1. Pb2HfNbO6 (P4/mmm, tetragonal): GGA-PBE mean atomic volume 14.1 Å^3/atom
2. YScO3 (P63/mmc, hexagonal): PET-MAD-S 1.6 (machine-learned potential) mean atomic volume 13.5 Å^3/atom
3. ordered Na0.5Rb0.5Au (Fm-3m, cubic): r²SCAN+rVV10 mean atomic volume 27.6 Å^3/atom
4. In3Ga2AsSb4 (R3m), -1.6% biaxial strain in the (0001) plane: vdW-DF-cx mean atomic volume 31.3 Å^3/atom
5. TiNb3Ru8 (P-4m2, tetragonal): GGA-PBE mean atomic volume 15.6 Å^3/atom
6. MgCd3S2Se2 (Amm2), -2.4% biaxial strain in the (010) plane: GGA-PBEsol mean atomic volume 25.2 Å^3/atom
7. TiMoC (I-4m2, tetragonal), +1% biaxial strain in the (001) plane: PET-OMat-S (machine-learned potential) mean atomic volume 13.1 Å^3/atom
8. AlGaO3 (R32): GGA-PBEsol mean atomic volume 9.1 Å^3/atom
9. ordered Si0.5Ge0.5 (P-6m2, hexagonal), +1.6% biaxial strain in the (10-10) plane: CHGNet 0.3.0 (machine-learned potential) mean atomic volume 22.4 Å^3/atom
10. CrAl5 (P6322), -0.75% biaxial strain in the (0001) plane: GGA-PBE mean atomic volume 14.6 Å^3/atom
11. tetragonal SrTiO3: GGA-PBEsol mean atomic volume 11.8 Å^3/atom [observed: volume = 11.84 Å³/atom (diffraction)]
12. LuAlHfO5 (Amm2), at 2 GPa: r2SCAN meta-GGA mean atomic volume 12.8 Å^3/atom